DFT results

TiTaSiGe (space group Pmn2$_1$) / PBE / volume per atom 16.2 A^3/atom
W$_3$MoSe$_2$Te$_6$ (space group Pm) / PBE+D3(BJ) / volume per atom 23.6 A^3/atom
Bi$_3$SbS$_3$Te$_3$ (space group R3m), -1% strain applied along the [1$\bar{1}$00] axis / LDA / volume per atom 28.1 A^3/atom
ordered MoSe$_{1.5}$Te$_{0.5}$ (space group P3m1), (0001) biaxial strain, ε = +2.4% / PET-OMAD-S+D3(BJ) (machine-learned potential) / volume per atom 20.3 A^3/atom
InAlPSb (space group Pmm2) / SevenNet-l3i5 (machine-learned potential) / volume per atom 28.1 A^3/atom
Ti2Sn2S5Se3 (space group Pm), -0.8% uniaxial strain along [100] / r2SCAN+D3(BJ) / volume per atom 22.4 A^3/atom
ZrSnO$_4$ (space group P2/c) / PBE / volume per atom 14.5 A^3/atom
rhombohedral LiNbO$_3$ (space group R3c) / MACE-MPA-0+D3(BJ) (machine-learned potential) / volume per atom 10.8 A^3/atom [expt.: volume = 10.62 Å³/atom (diffraction)]
SnSi3O8 (space group C2) / PBE / volume per atom 16.4 A^3/atom
Fe$_4$PtNi$_3$ (space group C2/m), (001) biaxial strain, ε = -1% / PET-OMat-S (machine-learned potential) / volume per atom 11.8 A^3/atom
HfVO$_4$ (space group Pmc2$_1$) / PBEsol / volume per atom 17.4 A^3/atom
La$_3$GdO$_4$Br$_4$ (space group P4mm) / PBE+U / volume per atom 24.2 A^3/atom
MgZn$_2$O$_3$ (space group P3m1), P3m1-ordered, unlike-pair fraction 17% / rigid-ion Morse (force field) / volume per atom 11.8 A^3/atom
MgH$_4$ZnO$_4$ (space group P2/m), (100) biaxial strain, ε = -1.2% / PBE+D3(BJ) / volume per atom 7.9 A^3/atom
GeSi$_2$ (space group C2/m), -1.5% strain applied along the [100] axis / PBE / volume per atom 21.3 A^3/atom
B20 CoSi (space group P213), +2% uniaxial strain along [001] / MACE-MPA-0 (machine-learned potential) / volume per atom 10.8 A^3/atom